First-principles data

crystal, space group, case, functional, result, experimental value
Bi2MgTiO6, R3, -, DFT-HSE06, average volume per atom 12.6 A^3/atom, -
K2Ta3O4F9, P-6m2, -, DFT-r2SCAN, E_form -3.34 eV atom⁻¹, -
Ir2BeSi, Fm-3m, -, "a learned potential, harmonic, on a structure that the potential relaxed and DFT didn't", "lowest Γ-point optical phonon frequency from a machine-learned potential (negative if imaginary) 176 cm^-1; maximum phonon frequency at Γ from a machine-learned interatomic potential (no NAC) 381 cm^-1; MLIP-predicted frequency of the softest cell-doubling mode (negative for an unstable mode) 82 cm^-1; frequency of the most unstable phonon mode with a machine-learned interatomic potential (negative, or 0 if all modes are stable) 0 cm^-1; highest phonon frequency from a machine-learned interatomic potential 521 cm^-1; mean phonon frequency ⟨ω⟩ (MLIP) 249 cm^-1", -
Sn2Sb12P7, P-3, -, DFT-r2SCAN, "solar absorption efficiency of a flat surface 34 %; localised surface plasmon Q factor (−ε1/ε2) for 633 nm light 0.25; reflectivity R(λ = 633 nm) 65 %; T_vis (daylight, 10 nm thick film) 15 %; reflectivity difference ΔR between polarisations at λ = 633 nm 4 points; Ep,mid/Ep,max of the three principal plasma energies 1", -
LaYON, R3m, -, r²SCAN+rVV10, net magnetic moment μ 0.00 μ_B/atom, -
LiAlSbN3, P21, -, DFT-HSE06, calculated band gap Eg 3.35 eV, -
ZnBe3Te4, P-43m, -, DFT-HSE06, net magnetic moment μ 0.00 μ_B/atom, -
TiTaH3, P4/nmm, -, DFT-r2SCAN, highest Γ-point phonon frequency without LO–TO splitting 1398 cm^-1; lowest optical phonon frequency 124 cm^-1; frequency of H vibrating in phase with its periodic images 1239 cm^-1, -
BaCdSnAs2, Cmc2_1, -, DFT-HSE06, calculated band gap Eg 0.84 eV, -
Ag2PtBr6, P-3, -, r²SCAN+rVV10, E_form -0.39 eV atom⁻¹, "Ag2PtBr6 (phase not stated): formation enthalpy -398 kJ/mol, or -0.458 eV/atom (single crystal, 298 K)"
KNa2Mg2Sb4, P4/nmm, -, DFT-r2SCAN, "Ep,mid/Ep,max of the three principal plasma energies 1", -
YPtIn2, Cmcm, -, "r²SCAN, from the optical spectrum", plasma frequency of the Drude term 3.93 eV, -
NiAs-type IrSb, -, compare: mixture, BEEF-vdW, E_f (BEEF-vdW) -0.137 eV atom⁻¹; Bayesian error estimate for the energy of formation (BEEF-vdW) 0.089 eV atom⁻¹; spread of ΔE = E − E(competing-phase mixture) 36 meV atom⁻¹; ensemble probability of stability against decomposition into its competing phases 0.0 %, -
PbSnI4, Pmc2_1, -, DFT-HSE06, calculated direct band gap 2.57 eV; calculated band gap with SOC 1.99 eV, -
Ti3HgC, Pm-3m, -, linear response in PBEsol, EPC constant λ 0.30, -
Nd2Ti2O5S2, I4/mmm, -, "the Hubbard-I limit (on PBEsol, with multiplets scaled to measurement)", valency of the f-element ion within the Hubbard-I approximation 3; energy to transfer an electron from the valence band to the f shell (Hubbard-I) 4.4 eV, -